First-principles data

- rock-salt NaBr (space group Fm-3m): HSE06@PBE calculated smallest direct gap 5.341 eV; vs experiment: band gap = 7.1 eV
- cubic BN, -4.5% biaxial strain in the (001) plane: HSE06@PBE calculated smallest direct gap 10.61 eV; vs experiment: BN (hexagonal (h-BN), P63/mmc): smallest direct gap = 6.45 eV (film, doped, 300 K, photocurrent excitation spectroscopy)
- orthorhombic S<sub>2</sub>Si (space group Ibam, orthorhombic): HSE06@PBE calculated smallest direct gap 4.130 eV
- beta-N<sub>3</sub>Na: DFT (LDA) calculated smallest direct gap 4.090 eV
- α-GaN: revTPSS calculated smallest direct gap 1.788 eV; vs experiment: band gap = 3.4 eV (bulk)
- Al<sub>2</sub>MgO<sub>4</sub> spinel, at 4.5 GPa: PBE+D3 calculated smallest direct gap 5.584 eV
- rock-salt SrS (space group Fm-3m), +4.5% biaxial strain in the (111) plane: HSE06@PBE calculated smallest direct gap 3.909 eV; vs experiment: unstrained SrS (NaCl type, Fm-3m): smallest direct gap = 4.83 eV (single crystal, 2 K, direct gap at X point)
- MgS<sub>3</sub>Si (space group R-3, rhombohedral): PBE0@PBE calculated smallest direct gap 3.522 eV